Computed values

1. monoclinic Cd3MnTe2Se2 [C2, monoclinic]: r²SCAN total magnetic moment per atom 0.00 Bohr magnetons per atom
2. rhombohedral LuScN2 [R-3m, rhombohedral]: r²SCAN ρ_calc 8.35 g/cc, decomposition energy (negative if stable) 22 meV per atom, cohesive energy per atom 6.59 eV atom⁻¹
3. monoclinic barium azide [P21/m, monoclinic]: r²SCAN heat of formation -0.23 eV atom⁻¹ [observed: formation enthalpy = -22.26 kJ/mol (thermochemical measurement)]
4. LiBeN [I-4m2]: HSE computed band-gap energy 1.89 eV
5. trigonal LiVTe2 [P-3m1, trigonal]: r²SCAN atomic volume 23.4 Å^3/atom
6. cubic KRhHg3 [Pm-3m, cubic]: GGA-PBE atomic volume 30.2 Å^3/atom
7. Cs2AgSbCl6 double perovskite [Fm-3m]: r2SCAN+rVV10 total magnetic moment per atom 0.00 Bohr magnetons per atom
8. KAuTe [P63/mmc]: r2SCAN+rVV10 heat of formation -0.74 eV atom⁻¹
9. CaReSiO5 [C2/c]: r²SCAN magnetic energy difference ΔE = E_other − EFM (lowest-energy other order) -244 meV per magnetic atom
10. Na3TaS4 [P-421c]: r2SCANh total magnetic moment per atom 0.00 Bohr magnetons per atom
11. Fe3Ge [Pm-3n]: GGA-PBE total magnetic moment per atom 1.78 Bohr magnetons per atom [observed: Fe3Ge (hexagonal D0_19 (ε), P63/mmc): saturation moment per atom = 1.65 μB (0 K)]
12. tetragonal Mg2AlCSb [P4/mmm, tetragonal]: HSE computed band-gap energy 0.00 eV
13. AuCu3-type PuPt3: r²SCAN heat of formation -0.87 eV atom⁻¹ [observed: formation enthalpy = -219 kJ/mol, or -0.568 eV/atom (298 K, Knudsen effusion mass spectrometry)]
14. cubic Mn3GaO6 [Ia-3, cubic]: r2SCAN+U total magnetic moment per atom 0.00 Bohr magnetons per atom
15. rhombohedral KCdMn2O8 [R-3, rhombohedral]: r²SCAN computed band-gap energy 0.00 eV
16. monoclinic CaBe(CO3)2 [C2, monoclinic]: DD-r2SCANH DD-r2SCANH minimum direct gap minus fundamental gap 0.09 eV
17. rhombohedral Al3O3N [R-3m, rhombohedral]: GGA-PBE ρ_calc 3.63 g/cc, decomposition energy (negative if stable) 48 meV per atom, cohesive energy per atom 6.04 eV atom⁻¹ [observed: Al3O3N (cubic, Fd-3m): density = 3.78 g/cm³ (calculated from lattice parameter)]
18. orthorhombic SrCaAuN [Cmcm, orthorhombic]: r²SCAN atomic volume 21.7 Å^3/atom
19. triclinic Fe3F8 [P-1, triclinic]: r2SCAN+U computed band-gap energy 0.88 eV
20. tetragonal Mg3SiS4Br2 [I41/amd, tetragonal]: r²SCAN ρ_calc 3.09 g/cc, decomposition energy (negative if stable) 106 meV per atom, cohesive energy per atom 3.77 eV atom⁻¹
21. FeSeI [I212121]: r²SCAN heat of formation -0.28 eV atom⁻¹
22. Li2ZnSiS4 [Pc]: r²SCAN atomic volume 19.4 Å^3/atom
23. tetragonal BaIn2Te4 [I422, tetragonal]: r²SCAN shear modulus μ 14 GPa, Young's modulus 34 GPa
24. BaMgMnGe2 [I-4m2]: r²SCAN atomic volume 23.4 Å^3/atom